Simulation summary

crystal	symmetry	system	theory	remark	calculated energy band gap [eV]	experiment
NaHgF₃	R3c, rhombohedral	(112̄0) facet, 5.9 Å film	GGA-PBEsol	-	2.36	-
Pb8Te7Se	Fmm2	-	B1WC	-	0.21	-
BaCa₃La₂Nb₂O₁₂	Pm, monoclinic	-	revM11	-	10.58	-
Mn₂NiO₈	P3̄, trigonal	2D form, 3 layers	HSE06	-	1.98	-
Hf₃Sb	I4̄, tetragonal	(1 0 0) facet, 11.1 Å film	HSE06	-	0.00	-
NiSi	-	(001) thin film, about 8 Å thick, with Pt for the outermost Ni	HSE06	-	0.00	-
Ca4Zn3Cu3Al2	Pm	-	HSE06	-	0.00	-
LaScSe2	R-3m	(11-20) surface, 11.9 Å film	r²SCAN+D3(BJ)+SOC	-	0.00	-
Ag3In	Pmmn	(100) surface, 4.7 Å film	r²SCAN	-	0.00	-
CrBr₂	P4₂/mnm, tetragonal	(0 0 1) facet, 7.5 Å film	r²SCAN	doubtful	0.38	-
CdMg₂S₂Se	Cm, monoclinic	-	HSE06	-	2.55	-
Y₂Sc₃	I4/mmm, tetragonal	(1 1 0) facet, 9.5 Å film	GGA-PBEsol	-	0.00	-
Sc₂Au₃Ag	P4mm, tetragonal	(1 1 0) facet, 12.4 Å film	HSE06	-	0.00	-
MgSc₂Fe	P4/mmm, tetragonal	(1 1 0) facet, 4.4 Å film	r²SCAN+rVV10	-	0.00	-
CoBr₂	P3̄m1, trigonal	2D form, 4 layers	mTASK	-	2.44	CoBr2 (P-3m1): band gap 3.0 eV (film, 1 layer, scanning tunnelling spectroscopy)
Ga4N3P	-	(11-20) film, about 8 Å thick (on the ordered crystal's own axes), with As for the outermost P	GGA-PBEsol	-	0.47	-
LiRhS₂	P3̄m1, trigonal	(101̄0) facet, 9.3 Å film	r²SCAN	doubtful: the gap is so narrow that the bands may be crossed or inverted	0.04	-
ScMnRuSi₂	I4̄m2, tetragonal	(1 0 0) facet, 5.8 Å film	HSEsol	-	0.00	-
PdAu₃Cu₂In₃	P6̄2m, hexagonal	(101̄0) facet, 19.8 Å film	HSE06	-	0.00	-
WN₂	P6₄22, hexagonal	(112̄0) facet, 9.7 Å film	HISS+SOC	-	0.00	-
YPt₂In	-	(010) thin film, about 9 Å thick (on the ordered crystal's own axes), with Cd for the outermost In	HISS	-	0.00	-
ZrMoSi	Pnma	-	HISS	-	0.00	-
Cs2NaFeH6	P-3m1	(11-20) surface, 12.3 Å film	HSE06	-	2.21	-
RbK2P	Fm-3m	(110) surface, 14.0 Å film	HISS	-	0.90	-
Hf₂ZrTiTe₈	C2/m, monoclinic	-	HSE06+D3(BJ)	-	0.00	-
Cd₂Sn₂SeS₂Te	P4mm, tetragonal	-	HSE06	-	0.00	-
AuAg₄Sn	Amm2, orthorhombic	-	HSE06	-	0.00	-
FeCoPt	I4mm, tetragonal	(1 1 0) facet, 9.5 Å film	HSEsol	-	0.00	-
Fe₂AlSi	P4/mmm, tetragonal	(1 1 0) facet, 7.9 Å film	LDA	-	0.00	-
Hf3PTe3	P21/m	(010) surface, 7.6 Å film	vdW-DF-cx	-	0.00	-
Pt2PdIn4	R-3m	-	GGA-PBEsol	-	0.00	-
IrCo₄Pt	P3̄m1, trigonal	(101̄0) facet, 9.0 Å film	HSE06	-	0.00	-